First-principles data

At the DFT-LDA level, hexagonal NiS (remark: doubtful) shows a ⟨vF⟩ of 3.522 10⁵ m/s.
Experimentally, unstrained ZnTe (F-43m) has a band gap of 2.26 eV (bulk). According to GW (G0W0 from PBE), cubic zinc telluride (ZnTe) in F-43m (-1.5% biaxial strain in the (001) plane) has a calculated Eg (direct) of 2.304 eV.
At the DFT (r2SCAN) level, cubic intermetallic SrHg in Pm-3m shows a calculated energy band gap of 0.00 eV.
As measured, IrS2 (Pnma) has a volume of 16.54 Å³/atom (diffraction). According to DFT (r2SCAN), tetragonal iridium sulfide (IrS2) in P42/mnm has a mean atomic volume of 17.6 Å³/atom.
Experiment gives LaPb3 (Pm-3m) a formation enthalpy of -229.3 kJ/mol (300 K, direct isoperibol calorimetry). According to DFT (PBE), LaPb3 in Pm-3m has a ΔHf of -0.46 eV per atom.
According to DFT (PBE), MgTiSe3 in R-3 has a mean atomic volume of 22.6 Å³/atom.
At the DFT (PBEsol) level, Nb2RuCu in I4/mmm shows a ρ(300 K) of 31.0 micro-ohm cm.
As measured, KHF2 (tetragonal, I4/mcm) at ambient pressure has a = 5.67, c = 6.81 Å. As measured, KHF2 (α, I4/mcm) at ambient pressure has a density of 2.37 g/cm³ (relative density). According to DFT (PBEsol), alpha-KHF2 in I4/mcm (at 8 GPa) has a unit-cell parameter a of 5.350 Å, a cell parameter along the c axis of 6.240 Å, a theoretical density of 2.905 g/cm3, an avg. NN distance rNN of 1.493 Å, a shortest center-to-vertex distance in the K coordination polyhedron of 2.566 Å and a d_max from K to its first coordination shell of 2.566 Å.
According to PET-MAD-S 1.6 (machine-learned potential), trigonal lanthanum yttrium oxide (LaYO3) in P3m1 (at 3 GPa) has a mean atomic volume of 14.6 Å³/atom.
According to PET-OMAD-S (machine-learned potential), trigonal C2SiW in P3m1 has a lowest Γ-point phonon frequency excluding acoustic modes (imaginary reported as negative) of 120.3 1/cm.
At the DFT (r2SCAN) level, Ni3CuIn2 in P-6m2 (on the lattice of Ni3AgIn2) shows a mean density of states in a window of roughly ±0.2 eV centred on EF of 0.569 states/eV per atom, a polarization-averaged intraband plasma energy of 4.088 eV, a basal-plane Drude plasma energy ħω_p of 3.701 eV, an intraband plasma energy for polarisation parallel to the c axis of 4.769 eV, a product of resistivity and electron mean free path, averaged over directions of 13.54 10⁻¹⁶ Ω m² and an ab-plane ρ × λ of 15.41 10⁻¹⁶ Ω m².
According to RPBE+D3+SOC, B1 MgSe (+1.5% uniaxial strain along [110]) has a mean atomic volume of 20.7 Å³/atom.